{"formula": "orthorhombic PbCO₃", "sg": "Pmmn", "case": "under 8 GPa", "xc": "rev-vdW-DF2", "volume [Å³/atom]": 11.2, "measured": "PbCO3 (Pnma) at ambient pressure: volume = 13.54 Å³/atom (diffraction)"}
{"formula": "Pt2NiAgCo8", "sg": "P2/m", "case": "-1% uniaxial strain along [010]", "xc": "r2SCAN meta-GGA", "volume [Å³/atom]": 12.3}
{"formula": "tetragonal SrCu₄P₃", "sg": "P4/mmm", "xc": "DFT (PBEsol)", "volume [Å³/atom]": 15.0}
{"formula": "orthorhombic HfTiCu", "sg": "Cmmm", "xc": "HSE06 hybrid DFT", "volume [Å³/atom]": 17.2}
{"formula": "BaNa6Sb", "sg": "R-3m", "xc": "r2SCAN meta-GGA", "volume [Å³/atom]": 37.4}
{"formula": "Yb3Ag2HgGe3", "sg": "Cm", "xc": "DFT (PBEsol)", "volume [Å³/atom]": 20.4}
{"formula": "hexagonal ZrRhGa", "sg": "P6̄m2", "xc": "vdW-DF-cx", "volume [Å³/atom]": 16.5}
{"formula": "orthorhombic CaCu₅AlGa", "sg": "Cmcm", "xc": "r2SCAN meta-GGA", "volume [Å³/atom]": 14.6}